According to PBE, V2Se8I (I422) has a volume of 27.2 Å³/atom.

According to r2SCAN+rVV10, NiFe (P6̄m2) has a volume of 11.0 Å³/atom. Measurements on NiFe (P4/mmm) find a volume of 11.49 Å³/atom (diffraction).

According to MACE-MPA-0 (machine-learned potential), In₂GaAlN₄ (Pm) (biaxially strained by +2% in the (010) plane) has a volume of 13.8 Å³/atom.

At the PBEsol level, Cu₂ZnPbO₄ (P3̄m1) shows a formation energy of -0.72 eV/atom.